First-principles data

NaCl-type YbTe / r2SCAN+rVV10 / shear modulus (isotropic average): 32.9 GPa / Young's modulus (isotropic average): 79.3 GPa / aggregate Poisson's ratio: 0.206 / c11: 121 GPa / c12: 6.8 GPa / c13: 6.8 GPa
β-GaLiO2 / BLYP / shear modulus (isotropic average): 48.9 GPa / Young's modulus (isotropic average): 122 GPa / aggregate Poisson's ratio: 0.250 / c11: 164 GPa / c12: 58.2 GPa / c13: 42.6 GPa
rhombohedral Bi [R-3m] / revPBE / shear modulus (isotropic average): 10.1 GPa / Young's modulus (isotropic average): 26.5 GPa / aggregate Poisson's ratio: 0.307 / c11: 59.6 GPa / c12: 20.6 GPa / c13: 15.5 GPa [measured: shear modulus = 12 GPa, Young's modulus = 31.7 GPa (in tension), Poisson's ratio = 0.33 (isotropic), C11 = 63.5 GPa (trigonal, single crystal, 293 K, ultrasonic), C12 = 24.5 GPa (α-As type), C13 = 25.4 GPa (4.2 K, ultrasonic pulse echo)]
α-Hf / r2SCAN+D4 / shear modulus (isotropic average): 62.3 GPa / Young's modulus (isotropic average): 157 GPa / aggregate Poisson's ratio: 0.264 / c11: 194 GPa / c12: 72.9 GPa / c13: 65.9 GPa [measured: shear modulus = 56 GPa (293 K), Young's modulus = 138 GPa (hcp, 294 K), Poisson's ratio = 0.289 (hcp), C11 = 181.1 GPa (single crystal, 300 K), C12 = 77.2 GPa (α, hcp, single crystal, 298 K, adiabatic), C13 = 65.8 GPa (hcp, single crystal, 73 K, contains 4.1 mass% Zr)]
Fe3Si [Fm-3m] / DFT (LDA) / shear modulus (isotropic average): 117 GPa / Young's modulus (isotropic average): 307 GPa / aggregate Poisson's ratio: 0.311 / c11: 356 GPa / c12: 228 GPa / c13: 228 GPa [measured: shear modulus = 88 GPa (experimental value quoted from Rausch and Kayser), Young's modulus = 228 GPa (experimental value quoted from Rausch and Kayser), C11 = 234.09 GPa (DO3), C12 = 156 GPa (single crystal, 293 K, ultrasonic)]
antifluorite Mg2Ge [Fm-3m] / revPBE+D3 / shear modulus (isotropic average): 49.0 GPa / Young's modulus (isotropic average): 114 GPa / aggregate Poisson's ratio: 0.166 / c11: 121 GPa / c12: 24.9 GPa / c13: 24.9 GPa [measured: shear modulus = 46.9 GPa (single crystal, isotropic average of measured single-crystal elastic constants), C11 = 118 GPa (single crystal, 298 K, adiabatic), C12 = 23 GPa (single crystal, 298 K, adiabatic)]
BeAlSiO5H [P2_1/c] / DFT-PBEsol / shear modulus (isotropic average): 92.2 GPa / Young's modulus (isotropic average): 229 GPa / aggregate Poisson's ratio: 0.241 / c11: 272 GPa / c12: 83.3 GPa / c13: 98.8 GPa
alpha-Tb / revPBE+D3 / shear modulus (isotropic average): 25.3 GPa / Young's modulus (isotropic average): 62.6 GPa / aggregate Poisson's ratio: 0.239 / c11: 72.5 GPa / c12: 20.8 GPa / c13: 22.1 GPa [measured: shear modulus = 22.8 GPa (hcp), Young's modulus = 57.5 GPa (293 K), Poisson's ratio = 0.261 (α, 298 K), C11 = 69.2 GPa (hexagonal, single crystal, 298 K), C12 = 25 GPa (hexagonal, single crystal, 298 K), C13 = 21.79 GPa (α, close-packed hexagonal, single crystal, 300 K)]
rock-salt EuS [Fm-3m] / HSE06+D3 / shear modulus (isotropic average): 40.6 GPa / Young's modulus (isotropic average): 98.1 GPa / aggregate Poisson's ratio: 0.209 / c11: 148 GPa / c12: 10.1 GPa / c13: 10.1 GPa [measured: C11 = 130 GPa (ultrasonic velocity), C12 = 11 GPa (ultrasonic velocity)]
Mo [Im-3m] / HSE06+D3 / shear modulus (isotropic average): 160 GPa / Young's modulus (isotropic average): 410 GPa / aggregate Poisson's ratio: 0.282 / c11: 588 GPa / c12: 176 GPa / c13: 176 GPa [measured: shear modulus = 125.6 GPa (bcc, polycrystal, 293 K), Young's modulus = 343 GPa (bcc), Poisson's ratio = 0.307, C11 = 465 GPa (body-centered cubic, quoted earlier experiment), C12 = 174 GPa (cubic, single crystal)]
Ni2LuB2C [I4/mmm] / r2SCAN+D4 / shear modulus (isotropic average): 85.6 GPa / Young's modulus (isotropic average): 226 GPa / aggregate Poisson's ratio: 0.319 / c11: 311 GPa / c12: 178 GPa / c13: 138 GPa [measured: C11 = 293.9 GPa (77 K, ultrasonic phase method), C12 = 163.4 GPa (77 K, ultrasonic phase method)]
chalcopyrite GaAgS2 [I-42d] / SCAN / shear modulus (isotropic average): 20.1 GPa / Young's modulus (isotropic average): 54.9 GPa / aggregate Poisson's ratio: 0.369 / c11: 90.3 GPa / c12: 63.2 GPa / c13: 60.6 GPa [measured: shear modulus = 19 GPa, Young's modulus = 52 GPa, Poisson's ratio = 0.37, C11 = 87.9 GPa (chalcopyrite, Brillouin scattering), C12 = 58.4 GPa (tetragonal, single crystal, 298 K), C13 = 59.2 GPa (chalcopyrite, Brillouin scattering)]
hcp Lu / DFT-PBEsol / shear modulus (isotropic average): 35.7 GPa / Young's modulus (isotropic average): 86.7 GPa / aggregate Poisson's ratio: 0.214 / c11: 99.6 GPa / c12: 29.5 GPa / c13: 23.6 GPa [measured: shear modulus = 27.2 GPa (single crystal, Hill average of measured single-crystal constants), Young's modulus = 68.6 GPa, Poisson's ratio = 0.26 (polycrystal, 298 K), C11 = 86.2 GPa (295 K, measured values compiled by Hearmon), C12 = 32 GPa (single crystal), C13 = 28 GPa (single crystal, ultrasonic)]
orthorhombic AlSmO3 / DFT (r2SCAN) / shear modulus (isotropic average): 125 GPa / Young's modulus (isotropic average): 309 GPa / aggregate Poisson's ratio: 0.242 / c11: 314 GPa / c12: 109 GPa / c13: 115 GPa [measured: shear modulus = 123 GPa (perovskite, isotropic aggregate value)]
chalcopyrite ZnSnAs2 [I-42d] / OFR2 / shear modulus (isotropic average): 34.6 GPa / Young's modulus (isotropic average): 87.5 GPa / aggregate Poisson's ratio: 0.266 / c11: 93.0 GPa / c12: 48.6 GPa / c13: 46.3 GPa [measured: Young's modulus = 98 GPa]
CrAs [Pnma] / RPBE / shear modulus (isotropic average): 60.4 GPa / Young's modulus (isotropic average): 143 GPa / aggregate Poisson's ratio: 0.184 / c11: 136 GPa / c12: 50.2 GPa / c13: 45.5 GPa
filled skutterudite Ru4LaSb12 / optB88-vdW / shear modulus (isotropic average): 48.9 GPa / Young's modulus (isotropic average): 125 GPa / aggregate Poisson's ratio: 0.277 / c11: 186 GPa / c12: 46.6 GPa / c13: 46.6 GPa [measured: C11 = 167.6 GPa (single crystal, 77 K, ultrasound)]
YbAs [Fm-3m] / vdW-DF-cx / shear modulus (isotropic average): 33.4 GPa / Young's modulus (isotropic average): 85.8 GPa / aggregate Poisson's ratio: 0.284 / c11: 168 GPa / c12: 15.2 GPa / c13: 15.2 GPa [measured: C11 = 250.5 GPa (NaCl structure, single crystal, Brillouin scattering), C12 = 147.8 GPa (NaCl structure, single crystal, Brillouin scattering)]
face-centered cubic Rh / rVV10 / shear modulus (isotropic average): 142 GPa / Young's modulus (isotropic average): 357 GPa / aggregate Poisson's ratio: 0.255 / c11: 384 GPa / c12: 172 GPa / c13: 172 GPa [measured: shear modulus = 147 GPa (fcc, 298 K, annealed), Young's modulus = 380 GPa (fcc), Poisson's ratio = 0.27, C11 = 413 GPa (single crystal), C12 = 194 GPa (fcc, 300 K)]
2H-AlN / MS2 / shear modulus (isotropic average): 128 GPa / Young's modulus (isotropic average): 320 GPa / aggregate Poisson's ratio: 0.246 / c11: 402 GPa / c12: 139 GPa / c13: 107 GPa [measured: shear modulus = 126 GPa (ceramic, hot-pressed), Young's modulus = 320 GPa (ceramic, 170 W/m/K grade substrate), Poisson's ratio = 0.26, C11 = 410 GPa (wurtzite, 300 K), C12 = 140 GPa (hexagonal, single crystal, extracted by fitting measured SAW data, surface acoustic wave velocities), C13 = 99 GPa]
half-Heusler FeNbSb / revPBE / shear modulus (isotropic average): 78.2 GPa / Young's modulus (isotropic average): 202 GPa / aggregate Poisson's ratio: 0.290 / c11: 300 GPa / c12: 89.5 GPa / c13: 89.5 GPa
cubic TiEuO3 / vdW-DF3-opt2 / shear modulus (isotropic average): 107 GPa / Young's modulus (isotropic average): 270 GPa / aggregate Poisson's ratio: 0.262 / c11: 356 GPa / c12: 106 GPa / c13: 106 GPa [measured: Young's modulus = 280 GPa (from the resonant ultrasound elastic moduli of Li et al.), C11 = 307.2 GPa (cubic perovskite, single crystal, 288 K, resonant ultrasound spectroscopy), C12 = 107.1 GPa (at 288 K, by resonant ultrasound spectroscopy, on a single crystal)]
rock-salt YS [Fm-3m] / PBE0 / shear modulus (isotropic average): 41.9 GPa / Young's modulus (isotropic average): 111 GPa / aggregate Poisson's ratio: 0.320 / c11: 240 GPa / c12: 33.8 GPa / c13: 33.8 GPa [measured: shear modulus = 48.88 GPa (NaCl type, polycrystal), Young's modulus = 125.5 GPa (single crystal, isotropic average of ultrasonic single-crystal elastic constants), Poisson's ratio = 0.284 (NaCl type, polycrystal), C11 = 250 GPa, C12 = 20 GPa]
Ti4AlN3 MAX phase / optB88-vdW / shear modulus (isotropic average): 151 GPa / Young's modulus (isotropic average): 362 GPa / aggregate Poisson's ratio: 0.199 / c11: 406 GPa / c12: 103 GPa / c13: 105 GPa [measured: shear modulus = 127 GPa (polycrystal, 295 K, ultrasonic pulse-echo), Young's modulus = 310 GPa, Poisson's ratio = 0.22 (polycrystal, 295 K, ultrasonic pulse-echo)]